SmGa2 (P6/mmm): calculated and measured properties

Volume. Calculations give 21.02 Å³/atom with GGA-PBEsol, 21.7 Å³/atom with r²SCAN and 21.42 Å³/atom with r2SCAN+rVV10. Measurements give 21.66 Å³/atom (diffraction).

Formation energy. Calculations give -0.825 eV/atom with r2SCAN+rVV10, -0.727 eV/atom with GGA-PBEsol and -0.811 eV/atom with r²SCAN. In the lab it is -221.1 kJ/mol, or -0.7638 eV/atom (formation enthalpy, high-temperature direct synthesis calorimetry).